DFT results

1. Al$_{8}$Pb [I4/mmm]: r2SCAN+rVV10 electronic density of states near the Fermi level (within about 0.2 eV) 0.387 states/eV per atom
2. TiIrGa [P6$_{3}$/mmc]: MS-B86bl electronic density of states near the Fermi level (within about 0.2 eV) 0.599 states/eV per atom
3. UNiP2 [P4/nmm], +1.5% biaxial strain in the (001) plane: DFT (LDA) electronic density of states near the Fermi level (within about 0.2 eV) 1.346 states/eV per atom, spin polarisation of the electronic states near the Fermi level 60.90 %, max. atomic spin moment m$_{s}$ 0.845 μ_B
4. RbRuS2 [C2/c], at 1.5 GPa: DFT-r2SCAN electronic density of states near the Fermi level (within about 0.2 eV) 0.673 states/eV per atom
5. PdPtZnTe6 [P312]: DFT (LDA) electronic density of states near the Fermi level (within about 0.2 eV) 0.472 states/eV per atom
6. Hg2Cd2S3Te [P4mm]: DFT (LDA) electronic density of states near the Fermi level (within about 0.2 eV) 0.187 states/eV per atom
7. MgPb$_{2}$Sn$_{2}$Se$_{5}$ [R3m], lattice parameters set to MgPb$_{2}$Sn$_{2}$S$_{5}$ values: revTPSS electronic density of states near the Fermi level (within about 0.2 eV) 0.050 states/eV per atom
8. cubic Laves phase uranium dialuminide, ε_[001] = +3%, uniaxial: PBEsol+SOC electronic density of states near the Fermi level (within about 0.2 eV) 1.862 states/eV per atom, max. atomic spin moment m$_{s}$ 1.846 μ_B, maximum magnitude of the site-projected orbital moment 1.694 μ_B
9. DyInSe$_{2}$ [R-3m]: MS0 electronic density of states near the Fermi level (within about 0.2 eV) 0.922 states/eV per atom, average electron speed at the Fermi level 1.390 10⁵ m/s, spin polarisation of the electronic states near the Fermi level -65.09 %, max. atomic spin moment m$_{s}$ 4.508 μ_B
10. Sc2PSe [Pmmn], +1.5% biaxial strain in the (001) plane: optPBE-vdW electronic density of states near the Fermi level (within about 0.2 eV) 0.392 states/eV per atom, strain energy per atom 4.876 meV/atom, average of the two in-plane principal stresses (tension taken as positive) 2.609 GPa
11. U$_{2}$Ta [P6/mmm]: DFT-PBEsol electronic density of states near the Fermi level (within about 0.2 eV) 1.490 states/eV per atom, average electron speed at the Fermi level 2.119 10⁵ m/s
12. ScNb$_{2}$Al$_{4}$ [I4/mmm]: PBEsol+SOC electronic density of states near the Fermi level (within about 0.2 eV) 0.477 states/eV per atom
13. SrYMg$_{4}$Pt$_{2}$ [Amm2]: DFT-r2SCAN electronic density of states near the Fermi level (within about 0.2 eV) 0.553 states/eV per atom
14. TaRuCoGa [F-43m], (111) plane strained biaxially by +2%, remaining dimensions unchanged: HISS electronic density of states near the Fermi level (within about 0.2 eV) 0.235 states/eV per atom, spin polarisation of the electronic states near the Fermi level 99.96 %, max. atomic spin moment m$_{s}$ 1.631 μ_B
15. beta-diniobium carbide [P-31m], shear strain of +3.38% between the [11-20] and [1-100] directions: DFT-r2SCAN electronic density of states near the Fermi level (within about 0.2 eV) 0.403 states/eV per atom, strain energy per atom 6.024 meV/atom, σ$_{shear}$ 4.021 GPa
16. CoCuIn [I4mm], at 8 GPa: r2SCAN+rVV10 electronic density of states near the Fermi level (within about 0.2 eV) 0.466 states/eV per atom, average electron speed at the Fermi level 4.038 10⁵ m/s
17. ordered Ba$_{0.5}$Sr$_{0.5}$InSb [P-3m1], lattice parameters set to BaSrAg$_{2}$Sb$_{2}$ values: DFT-r2SCAN electronic density of states near the Fermi level (within about 0.2 eV) 0.206 states/eV per atom
18. Y$_{2}$Ru$_{3}$Cu [R-3m], (0001) plane strained biaxially by +3.6%: DFT (LDA) electronic density of states near the Fermi level (within about 0.2 eV) 1.206 states/eV per atom
19. FeCoPtNi [Pmmm]: MS2 electronic density of states near the Fermi level (within about 0.2 eV) 0.376 states/eV per atom, average electron speed at the Fermi level 5.497 10⁵ m/s, spin polarisation of the electronic states near the Fermi level -8.55 %, max. atomic spin moment m$_{s}$ 3.021 μ_B
20. NaCl-type terbium monotelluride, (110) plane strained biaxially by +2%: LDA (VWN) electronic density of states near the Fermi level (within about 0.2 eV) 7.679 states/eV per atom, average electron speed at the Fermi level 0.448 10⁵ m/s, spin polarisation of the electronic states near the Fermi level -94.53 %, max. atomic spin moment m$_{s}$ 5.590 μ_B
21. FeCo$_{2}$Si [P4/mmm], lattice parameters set to FeCo$_{2}$Ga values: DFT-r2SCAN electronic density of states near the Fermi level (within about 0.2 eV) 0.247 states/eV per atom, average electron speed at the Fermi level 5.863 10⁵ m/s, spin polarisation of the electronic states near the Fermi level 28.65 %, max. atomic spin moment m$_{s}$ 3.101 μ_B; vs measured: unstrained FeCo2Si (L2_1 full Heusler, Fm-3m): ordered moment = 2.6 μB (for Fe, 300 K, XMCD at L2)
22. ordered MnAl$_{1.5}$Ga$_{1.5}$ [C222], (001) plane strained biaxially by -2.4%: DFT-HSE06 electronic density of states near the Fermi level (within about 0.2 eV) 0.360 states/eV per atom, spin polarisation of the electronic states near the Fermi level -23.56 %, max. atomic spin moment m$_{s}$ 3.995 μ_B
23. Hf$_{5}$Sb$_{4}$ [I4/m]: BEEF-vdW electronic density of states near the Fermi level (within about 0.2 eV) 0.971 states/eV per atom
24. In$_{2}$Cu [P-3m1]: DFT-HSE06 electronic density of states near the Fermi level (within about 0.2 eV) 0.315 states/eV per atom
25. C40 tantalum disilicide, (0001) plane strained biaxially by +0.75%: DFT-PBEsol electronic density of states near the Fermi level (within about 0.2 eV) 0.358 states/eV per atom, strain energy per atom 2.098 meV/atom, average of the two in-plane principal stresses (tension taken as positive) 3.182 GPa
26. NbV$_{2}$Sb [Ama2]: WC electronic density of states near the Fermi level (within about 0.2 eV) 0.660 states/eV per atom
27. Ca$_{2}$LiAuIn$_{4}$ [Amm2]: AM05 electronic density of states near the Fermi level (within about 0.2 eV) 0.355 states/eV per atom
28. Sr2N [R-3m]: r2SCAN+D3(BJ) electronic density of states near the Fermi level (within about 0.2 eV) 0.292 states/eV per atom, average electron speed at the Fermi level 5.089 10⁵ m/s
29. In2Ga2PSb3 [R-3m]: DFT-r2SCAN (remark: doubtful) electronic density of states near the Fermi level (within about 0.2 eV) 0.493 states/eV per atom
30. VRuCoSi$_{3}$ [Pmm2]: r2SCAN+rVV10 electronic density of states near the Fermi level (within about 0.2 eV) 0.486 states/eV per atom
31. Pd$_{3}$AgCu$_{2}$Au$_{2}$ [R3m]: DFT (LDA) electronic density of states near the Fermi level (within about 0.2 eV) 0.381 states/eV per atom
32. PtNb$_{2}$S$_{6}$ [C2/m], at 3 GPa: TM electronic density of states near the Fermi level (within about 0.2 eV) 0.149 states/eV per atom